[GGA-PBEsol] triclinic ZnCd₃S₄ (space group P1): calculated band gap = 1.2 eV
[r2SCAN+D3(BJ)] orthorhombic AlB₃N₄ (space group Imm2), pressure: 1.5 GPa: volume = 10 Å³/atom
[r2SCAN meta-GGA] monoclinic InCuO (space group C2/c), pressure: 8 GPa: density of states within about 0.4 eV of the Fermi level = 0.171 states/eV per atom
[PBE0@PBE] hexagonal MoWS₄ (space group P6̄m2), (0001) biaxial strain, ε = -2%: calculated band gap = 2.0 eV; vs experiment: unstrained MoWS4 (alloy, P63/mmc): band gap = 1.4 eV (photoluminescence at ambient conditions)
[GGA-PBEsol] tetragonal Sr₂HfTiO₆ (space group P4/mmm), +4.5% biaxial (110) strain at constant perpendicular cell length: energy relative to the unstrained cell = 60.81 meV/atom, mean in-plane stress, positive in tension = 15.33 GPa
[r2SCAN meta-GGA] monoclinic Ca₂Ti₂MnO₈ (space group C2/m), (001) biaxial strain, ε = +2% (remark: doubtful: the k-points may have missed a band edge, or a crossing of bands): calculated band gap = 2.5 eV
[GGA-PBEsol] monoclinic Pd₄GeSi (space group C2/m): mean distance from the Pd site to its 10 nearest neighbours = 2.709 Å
[GGA-PBE] tetragonal TiVO₄ (space group I4̄m2), -2.4% uniaxial deformation along [001]: mean transverse strain = 0.651 %
[EAM (force field)] tetragonal Pt₂CuAl₆ (space group I4/mmm), (001) biaxial strain, ε = -0.75%: volume = 17 Å³/atom
[GGA-PBE] ZnO, (112̄0) biaxial strain, ε = -1.5%: volume = 12 Å³/atom; vs experiment: unstrained ZnO (P63mc): volume = 11.90 Å³/atom (293 K, diffraction)
[r2SCAN meta-GGA] monoclinic Pb₃Si₃Sb₈ (space group Pm): density of states within about 0.4 eV of the Fermi level = 0.352 states/eV per atom
[PET-MAD-S 1.6 (machine-learned potential)] monoclinic PtNiGeSi (space group Pm), (001) biaxial strain, ε = -1.2%: energy relative to the unstrained cell = 3.094 meV/atom, mean in-plane stress, positive in tension = -2.949 GPa
[PET-OMAD-S (machine-learned potential)] rhombohedral Sc₆GaN₇ (space group R3̄m): formation energy = -1.8 eV/atom
[GGA-PBEsol] monoclinic InAl₃N₄ (space group Cm): shortest distance from N to its first shell of neighbours = 1.860 Å, longest distance from N to its first shell of neighbours = 2.120 Å
[PET-OMat-S (machine-learned potential)] Ru (space group Fm-3m): bulk modulus = 293 GPa; vs experiment: Ru (P63/mmc): bulk modulus = 320 GPa
[PET-MAD-S 1.6 (machine-learned potential)] monoclinic In₃Al₃PAs₅ (space group Cm), -3% uniaxial deformation along [001]: volume = 25 Å³/atom
[PET-MAD-S 1.6 (machine-learned potential)] wurtzite GaSb (space group P6₃mc): shear modulus (Hill average) = 31.72 GPa, Young's modulus (Hill average) = 78.36 GPa, elastic constant C11 = 95.14 GPa, elastic constant C12 = 32.35 GPa, elastic constant C13 = 19.34 GPa, elastic constant C33 = 111.5 GPa; vs experiment: GaSb (phase not stated): shear modulus = 34.2 GPa (isotropic average); GaSb (zincblende, F-43m): Young's modulus = 88 GPa (isotropic polycrystal average)
[HSE06 hybrid DFT] cubic YPtSb (space group F4̄3m): calculated smallest direct gap = 1.019 eV; vs experiment: band gap = 0.16 eV (high-temperature resistivity)
[GGA-PBEsol] tetragonal Ca₂MoFeSi₂ (space group P4̄m2), pressure: 6 GPa: net magnetic moment = 0.4 μB/atom
[GGA-PBE] Hf2ZrNbS8 (space group P-4m2): volume = 20 Å³/atom
[GGA-PBEsol] rhombohedral BiFeO3 (space group R3c), +3% uniaxial strain along [0001] (remark: not the ground state): net magnetic moment = 0.7 μB/atom; vs experiment: BiFeO3 (perovskite): saturation moment per atom = 0.01 μB (in a saturating field, 5 K, weak ferromagnetism of canted antiferromagnet, epitaxial film, SQUID magnetometry)
[GGA-PBEsol] monoclinic Y₃Sc₂InN₆ (space group Cm): volume = 13 Å³/atom
[HSE06@PBE] monoclinic Pb₂OF₅ (space group C2/m): calculated smallest direct gap = 2.541 eV
[rVV10] monoclinic MnZnCl₂Br₂ (space group C2/m): bulk modulus = 25 GPa